DFT results

CsCl-type RuSc by PET-MAD-S 1.6 (machine-learned potential) -> average volume per atom 16.3 Å^3/atom [experiment: volume = 16.43 Å³/atom (diffraction)]
antifluorite potassium telluride, +1% biaxial strain parallel to (001) by GGA-PBE (remark: doubtful) -> harmonic average of the effective mass of holes over crystal directions 2.422 m_0
HfTiCAs in P3m1 by DFT-LDA (remark: doubtful: it includes the strain energy of another functional's geometry) -> E_f -0.78 eV/atom
AlBAs₂ in R3m by PBEsol on HSE06 bands with spin–orbit coupling -> in-plane (ab) hole mobility at 300 K 856.8 cm²/(V s), μh (∥ c, 300 K) 196.6 cm²/(V s), average hole mobility in the strained plane at 300 K 856.8 cm²/(V s), μh (300 K, perpendicular to the strained plane) 196.6 cm²/(V s)
alpha-quartz silica, +3.6% uniaxial strain parallel to [0001] by GGA-PBEsol -> average volume per atom 13.3 Å^3/atom [experiment: unstrained SiO2 (P3221): volume = 12.58 Å³/atom (298 K, diffraction)]
ZnSe (zinc selenide) by GGA-PBEsol -> density 5.348 g/cm^3, average nearest-neighbor distance ⟨dNN⟩ 2.442 Å, lattice constant a 5.639 Å, average nearest-neighbor distance at the 4-coordinate Zn site 2.442 Å [experiment: density = 5.264 g/cm³ (sphalerite), a = 5.66 Å (cF8)]
In2GaAlAs4 in P-42m, on the lattice of In2GaAlSb4 by DFT-LDA -> computed energy band gap 0.00 eV
GeSiC₂ in P4̄m2 by GGA-PBEsol -> elastic stiffness coefficient c33 351.1 GPa, elastic stiffness coefficient c44 213.2 GPa, VRH Poisson's ratio 0.178, Vickers hardness predicted by an empirical model 25.26 GPa, polycrystalline longitudinal sound velocity 9.561 km s⁻¹, isotropic aggregate VS 5.984 km s⁻¹
Al2BP3 in P3m1, -2.4% biaxial strain in the (0001) plane by HSE -> computed minimum direct energy gap 2.290 eV
marcasite ruthenium diphosphide by GGA-PBE -> conduction-band effective mass 0.71 m_0
K in Im-3m by r²SCAN -> N(E) within ~0.2 eV of EF 0.703 states/eV per atom, average Fermi velocity 8.988 10⁵ m/s, direction-averaged Drude plasma frequency 4.243 eV, ρ0λ averaged over transport directions 22.92 10⁻¹⁶ Ω m² [experiment: plasma energy = 3.94 eV (from optical plasma edge, core polarisation neglected)]
V3CdN in Pm-3m by GGA-PBEsol -> density 7.449 g/cm^3, average nearest-neighbor distance ⟨dNN⟩ 2.146 Å, lattice constant a 3.963 Å, average nearest-neighbor distance at the 2-coordinate V site 1.982 Å
In₂Pt in Fm3̄m by r²SCAN -> N(E) within ~0.2 eV of EF 0.363 states/eV per atom, average Fermi velocity 11.88 10⁵ m/s, direction-averaged Drude plasma frequency 7.988 eV, ρ0λ averaged over transport directions 9.470 10⁻¹⁶ Ω m²
α-tin telluride by GGA-PBEsol -> average volume per atom 31.1 Å^3/atom [experiment: SnTe (Fm-3m): volume = 31.55 Å³/atom (diffraction)]
AlGaP₂ in P3m1 by r²SCAN -> E_f -0.62 eV/atom
Cu in Fm-3m, -1.6% biaxial strain in the (001) plane by r²SCAN -> basal-plane resistivity due to electron-phonon scattering at 300 K 1.670 micro-ohm cm, phonon resistivity ρph parallel to c at T = 300 K 1.661 micro-ohm cm, λep 0.123, conduction-electron mean free path at 300 K 40.56 nm [experiment: unstrained Cu (Fm-3m): electron–phonon coupling constant = 0.08 (femtosecond pump-probe reflectivity); unstrained Cu (fcc, Fm-3m): resistivity = 1.72 μΩ cm (293 K), resistivity = 1.71 μΩ cm (300 K)]
CdTe (cadmium telluride), 4 GPa by GGA-PBE -> harmonic average of the effective mass of holes over crystal directions 0.167 m_0 [experiment: CdTe (zincblende, F-43m) at ambient pressure: hole mass = 0.66 m_e (77 K)]
ZnO (zinc oxide) in F4̄3m, 10 GPa by HSE06@PBE -> computed minimum direct energy gap 2.610 eV [experiment: ZnO (zinc blende, F-43m) at ambient pressure: band gap = 3.27 eV]
wurtzite ZnS in P63mc, +1% biaxial strain in the (0001) plane by PBEsol+D3(BJ) -> computed energy band gap 2.26 eV [experiment: unstrained ZnS (2H, P63mc): band gap = 3.91 eV (2 K, gap at Gamma)]
AlN (aluminum nitride), 10 GPa by PET-OMAD-S+D3(BJ) (machine-learned potential) -> average volume per atom 9.8 Å^3/atom [experiment: AlN (P63mc) at ambient pressure: volume = 10.43 Å³/atom (diffraction)]
Mg₂SrSb₂ in P3̄m1, at the lattice parameters of CaMg₂Sb₂ by r²SCAN -> conduction-band effective mass 0.31 m_0
InNi₃N in Pm3̄m by rev-vdW-DF2 -> N(E) within ~0.2 eV of EF 0.416 states/eV per atom
AlPtNi in I4mm by r²SCAN (remark: doubtful: it includes the strain energy of another functional's geometry) -> E_f -0.66 eV/atom
KF (potassium fluoride) in Fm3̄m, +3% biaxial strain parallel to (001) by PET-OMat-S (machine-learned potential) -> average volume per atom 20.9 Å^3/atom [experiment: unstrained KF (Fm-3m): volume = 19.11 Å³/atom (diffraction)]
CdZrO3 in R-3 by DFT-LDA (remark: doubtful) -> harmonic average of the effective mass of holes over crystal directions 1.693 m_0
ZrTiC in R3m by PET-MAD-S 1.6 (machine-learned potential) -> average volume per atom 15.4 Å^3/atom
L12 Co₃Ta by GGA-PBEsol -> electrical resistivity at 300 K 11.5 micro-ohm cm
ZnMgSe₂ in P3m1, +2% biaxial strain parallel to (0001), zero out-of-plane strain by PBEsol+D3 -> conduction-band effective mass 0.13 m_0
Cu₂CoTi in P4mm by DFT-LDA -> average Fermi velocity 2.964 10⁵ m/s
K2S in Fm-3m by GGA-PBE -> computed minimum direct energy gap 2.704 eV
beta-beryllium oxide by GGA-PBE -> relative energy vs. the wurtzite polymorph 11.52 meV atom⁻¹
zincblende SiGe, -1.5% biaxial strain parallel to (001) by GGA-PBE -> harmonic average of the effective mass of holes over crystal directions 0.137 m_0, strain energy 4.641 meV atom⁻¹, mean in-plane stress (negative in compression) -2.263 GPa